Calculated properties

formula; symmetry; theory; remark; result; lab value
BiO2 (bismuth oxide); C2/c; r²SCAN; -; atomic volume 14.3 A^3/atom; volume = 13.98 Å³/atom (diffraction)
Cl2NaO4Sb3; Amm2; r2SCAN+rVV10; -; atomic volume 16.7 A^3/atom; -
Li2MoO4 (lithium molybdenum oxide); I-4; r²SCAN; -; total magnetic moment per atom 0.00 Bohr magnetons per atom; -
InSnO3 (indium tin oxide); P-31m; r²SCAN; -; atomic volume 17.1 A^3/atom; -
ThRuSi (thorium ruthenium silicide); P4/nmm; r²SCAN; -; "largest local moment 0.06 μB; saturation magnetization 0.04 T; spin polarization ratio at the Fermi energy (absolute value) 76 %"; -
Li3WO4; P-1; r²SCAN; -; "density 6.20 g/cm3; energy relative to the most stable decomposition products 44 meV/atom; atomisation energy per atom 5.31 eV atom⁻¹"; -
Ra2LaI2Br5; P21/m; HSE06; -; calculated smallest direct gap 4.35 eV; -
monoclinic NiP2; C2/c; r2SCAN with independent particles and r2SCAN's gap, where absorption reaches 1 per μm; by direct transitions alone, 0.05 eV above the indirect gap; photon energy at which the absorption coefficient reaches 1 μm⁻¹ 0.54 eV; -